First-principles data

GeHfO3 (I4/m), at 0.5 GPa by DFT (PBE) => volume 16 Å³ per atom
Si2GeP4 (P21/m) by PET-OMAD-S (machine-learned potential) => volume 22 Å³ per atom
intermetallic Ce3In (Pm-3m) by DFT (PBEsol) => volume 26 Å³ per atom
W3NbS4Te4 (P3m1) by PBE+D3(BJ) => volume 21 Å³ per atom
YPbPI2 (P-6m2) by rVV10 => volume 42 Å³ per atom
willemite-II Si3N4 by DFT-LDA => volume 9 Å³ per atom [experiment: Si3N4 (P63/m): volume = 10.42 Å³/atom (diffraction)]
intermetallic Nb4W3Mo (Pm), -1.5% isotropic strain within the (001) plane by PET-MAD-S 1.6 (machine-learned potential) => volume 17 Å³ per atom
GeSi7 (Pmm2), at 1 GPa by PET-OMat-S (machine-learned potential) => volume 21 Å³ per atom
NbPtS2Se2 (C2/m) by rVV10 => volume 22 Å³ per atom
NdZnSbO (P4/nmm) by DFT-LDA => volume 19 Å³ per atom
Al5PAs4 (R3m), +0.5% isotropic strain within the (0001) plane by PET-OMat-S (machine-learned potential) => volume 23 Å³ per atom
HfTa3O8 (Pmmm) by DFT (PBEsol) => volume 12 Å³ per atom
SiGe (P21) by PET-OMat-S (machine-learned potential) => volume 20 Å³ per atom
pyrite-type PtSb2 (Pa-3), +1% isotropic strain within the (001) plane by r2SCAN meta-GGA => volume 23 Å³ per atom [experiment: unstrained PtSb2 (Pa-3): volume = 22.28 Å³/atom (diffraction)]
Ti2Se2STe (P3m1) by PBE+D3(BJ) => volume 21 Å³ per atom
TiO2 (P42/nmc), at 8 GPa by PET-MAD-S 1.6 (machine-learned potential) => volume 9 Å³ per atom [experiment: TiO2 (P42/mnm) at ambient pressure: volume = 10.41 Å³/atom (diffraction)]
CsCl-type TlI (Pm-3m) by r2SCAN+rVV10 => volume 37 Å³ per atom [experiment: volume = 36.99 Å³/atom (diffraction)]
CdZn2O3 (cadmium zinc oxide) (P3m1) by MACE-MPA-0 (machine-learned potential) => volume 14 Å³ per atom
Sr2Y2CP2 (P-6m2), uniaxial strain ε = +3% along [1-100] by DFT (PBEsol) => volume 26 Å³ per atom
ZrNbCN (P4/mmm), +2.4% isotropic strain within the (001) plane by PET-OMat-S (machine-learned potential) => volume 12 Å³ per atom
GeSi2O6 (C222), -1% isotropic strain within the (001) plane by rigid-ion Morse (force field) => volume 15 Å³ per atom
fcc Pd by DFT (PBE) => volume 15 Å³ per atom [experiment: volume = 14.75 Å³/atom (diffraction)]
Fe2CoPt (Immm) by r2SCAN+rVV10 => volume 13 Å³ per atom
Zn3SeTe2 (I-4m2), uniaxial strain ε = +1.2% along [001] by Stillinger-Weber (force field) => volume 27 Å³ per atom
Bi4SSeTe4 (C2/m) by PBE+D3(BJ) => volume 31 Å³ per atom
In2PSb (P3m1) by PET-OMat-S (machine-learned potential) => volume 31 Å³ per atom
Sr5W5Si6 (strontium tungsten silicide) (Cm) by DFT (PBEsol) => volume 23 Å³ per atom
Pb2ZrNbO6 (lead zirconium niobium oxide) (P4/mmm), uniaxial strain ε = +1% along [001] by DFT (PBEsol) => volume 14 Å³ per atom
Nb2C (niobium carbide) (P-3m1), -0.5% isotropic strain within the (0001) plane by DFT (PBEsol) => volume 14 Å³ per atom
SnWSe4 (tin tungsten selenide) (P2/m), at 1 GPa by optB88-vdW => volume 25 Å³ per atom
CsCl-type AgCl by PET-MAD-S 1.6 (machine-learned potential) => volume 20 Å³ per atom [experiment: AgCl (Fm-3m): volume = 21.33 Å³/atom (diffraction)]
AlIn2GaO6 (aluminum indium gallium oxide) (R3) by r2SCAN meta-GGA => volume 11 Å³ per atom